compound, symmetry, case, functional, remark, highest optical phonon frequency at Γ [cm-1], experimental value
Mg5ZnSe, P4/mmm, -, DFT (PBEsol), without LO-TO splitting, 270, -
Nb3Au2, I4/mmm, +2.4% biaxial strain in the (001) plane, DFT (PBEsol), without LO-TO splitting, 245, -
InCuSe2, R-3m, on the lattice of YCuSe2, HSE06 hybrid DFT, without LO-TO splitting, 266, unstrained InCuSe2 (I-42d): highest zone-centre phonon = 212 cm⁻¹ (unpolarised far-infrared reflectivity)
CaMoAsO6, P312, -, DFT (PBEsol), doubtful; without LO-TO splitting, 712, -
WC-type WN, -, +3.6% shear strain between [1-100] and [11-20], HSE06 hybrid DFT, without LO-TO splitting, 495, -
Ti2GaB6, R-3m, -, PET-OMat-S (machine-learned potential), without LO-TO splitting, 917, -
Cd3HgSe4, P-43m, -, r2SCAN meta-GGA, without LO-TO splitting, 180, -
hexagonal La2O3, P-3m1, +3% uniaxial strain along [11-20], PBEsol+D3(BJ), without LO-TO splitting, 448, "unstrained La2O3 (P-3m1): highest zone-centre phonon = 408 cm⁻¹ (single crystal, Raman spectroscopy)"